crystal, symmetry, theory, remark, isotropic modulus of rigidity [GPa], E_iso [GPa], Poisson's ratio of a randomly oriented polycrystal, c11 [GPa], c12 [GPa], c13 [GPa], lab value
hexagonal Os (osmium), "P6₃/mmc, #194", PBE0, -, 311, 762, 0.224, 854, 243, 250, "shear modulus 275.2 GPa (single crystal, Hill average of measured single-crystal constants), Young's modulus 675.2 GPa (single crystal, Hill average of measured single-crystal constants), Poisson's ratio 0.24 (293 K), C11 749.5 GPa (single crystal, 300 K), C12 229.9 GPa (single crystal, 300 K), C13 217.8 GPa (single crystal, 300 K)"
hexagonal close-packed technetium, -, optB86b-vdW, -, 144, 374, 0.301, 509, 238, 188, "shear modulus 123 GPa (hcp, polycrystal, 298 K), Young's modulus 322 GPa (hcp), Poisson's ratio 0.316 (hcp, polycrystal, 78 K)"
rhombohedral Bi2Te3, R-3m, PBE, -, 10.5, 25.2, 0.203, 54.2, 13.7, 6.9, "shear modulus 18 GPa (polycrystal, 300 K, resonant ultrasound), Young's modulus 47 GPa (polycrystal, 300 K, resonant ultrasound), C11 68.47 GPa (single crystal, 300 K, sound velocity), C12 21.77 GPa (single crystal, 300 K), C13 27.04 GPa (single crystal, 300 K, sound velocity)"
β-gallium oxide, -, revPBE, -, 65.8, 172, 0.306, 198, 106, 107, "shear modulus 79.9 GPa (single crystal, resonant ultrasound spectroscopy), Young's modulus 228 GPa (β, Voigt average from measured single-crystal stiffnesses), Poisson's ratio 0.31 (single crystal, resonant ultrasound spectroscopy)"
MnWO4, P2/c, HSE06+D3, D3 may have made this false; near a switch in D3, 57.3, 152, 0.327, 218, 103, 115, -
L12 NbRh₃, -, HSE06, -, 173, 432, 0.250, 466, 199, 199, -
defect stannite HgIn₂Te₄, -, vdW-DF3-opt2, -, 13.9, 35.8, 0.289, 40.3, 26.4, 20.9, "C11 43.1 GPa (defect stannite, single crystal, ultrasonic pulse superposition), C12 25.4 GPa (defect stannite, single crystal, ultrasonic pulse superposition), C13 21.8 GPa (defect stannite, single crystal, 77 K, ultrasonic)"
blue gold (AuIn₂), -, rVV10, -, 14.9, 40.7, 0.364, 68.6, 40.7, 40.7, -